Computed values

La2MoO6 (I41/acd)
functional: DD-r2SCANH with spin-orbit coupling
calculated VBM–CBM gap: 4.84 eV
experimental value: optical gap = 3.65 eV (at an unstated temperature, by reflection spectroscopy, on a powder)

W2AlSi3 (P4mm)
functional: r²SCAN
calculated VBM–CBM gap: 0.00 eV

As2Se5 (P-1)
functional: HSE06
calculated VBM–CBM gap: 2.20 eV

Gd4Al4O11 (Pm)
functional: r²SCAN
calculated VBM–CBM gap: 1.25 eV

Cd5Se4S (R3m)
functional: G0W0 with spin-orbit coupling
calculated VBM–CBM gap: 1.61 eV

Ag2InGaTe2Se2 (C2)
functional: DD-RSH-CAM with spin-orbit coupling
calculated VBM–CBM gap: 1.27 eV

CoAl15Sn8O32 (P1)
functional: HSE06
calculated VBM–CBM gap: 2.18 eV

MgZn4S5 (I-4)
functional: DD-RSH-CAM with spin-orbit coupling
calculated VBM–CBM gap: 4.38 eV

Ag11ZnV12F72 (C2/m)
functional: HSE06
calculated VBM–CBM gap: 0.00 eV

LaPr15I16O80 (C2)
functional: r²SCAN
remark: 4f levels left out
calculated VBM–CBM gap: 1.93 eV

LiGaI3 (P21/m)
functional: HSE06
calculated VBM–CBM gap: 3.26 eV

Ag2HgSiSe3S (P1)
functional: DD-r2SCANH with spin-orbit coupling
calculated VBM–CBM gap: 1.83 eV